First-principles data

GGA-PBEsol gives cubic perovskite CsCdCl3 (at 1.5 gigapascals) a lowest optical phonon at the zone centre (negative if imaginary) of 45.99 cm⁻¹.
GGA-PBEsol predicts that CaPd2P2 in I4/mmm has a density of states within about 0.2 eV of the Fermi level of 0.359 states/eV per atom, a Drude plasma energy (mean over directions) of 5.080 eV, a Drude plasma energy (in the basal plane) of 4.452 eV, a Drude plasma energy (along c) of 6.146 eV, a resistivity times mean free path, ρλ (mean over directions) of 12.94 10⁻¹⁶ Ω m² and a resistivity times mean free path, ρλ (in the basal plane) of 15.99 10⁻¹⁶ Ω m².
PET-OMAD-S (machine-learned potential) gives bcc Nb (at 1.5 gigapascals) a bulk modulus of 152 GPa. As measured, Nb (bcc, Im-3m) at ambient pressure has a bulk modulus of 168 GPa.
HSE06@PBE predicts that otavite (CdCO3) in R-3c has a calculated band gap of 4.7 eV.
PET-MAD-S 1.6 (machine-learned potential) gives WHfC2 in P-6m2 a volume of 13 Å³ per atom.
r2SCAN0 gives BeZnS2 in P-4m2 (+1% axial strain in the [100] direction) a calculated smallest direct gap of 5.080 eV.
GGA-PBEsol predicts that AgGaTe2 in I-42d has a calculated band gap of 0.3 eV. Experiment gives it a band gap of 1.32 eV (chalcopyrite, 300 K).
GGA-PBEsol predicts that fluorite-type LaH2 in Fm-3m (at 5 GPa) has a density of states within about 0.2 eV of the Fermi level of 0.301 states/eV per atom, a mean Fermi velocity of 5.301 10⁵ m/s, a Drude plasma energy (mean over directions) of 4.134 eV and a resistivity times mean free path, ρλ (mean over directions) of 15.96 10⁻¹⁶ Ω m². As measured, LaH2 (Fm-3m) has a plasma energy of 3.88 eV (film, ellipsometry).